Cs2HgSn3Se8 (space group P212121) / PBE0 / cell length a 8.106 Å / lattice parameter b 13.590 Å / unit-cell parameter c 18.785 Å [lab value: a = 7.92, b = 12.666, c = 18.538 Å (293 K, diffraction, on the paper's own axes)]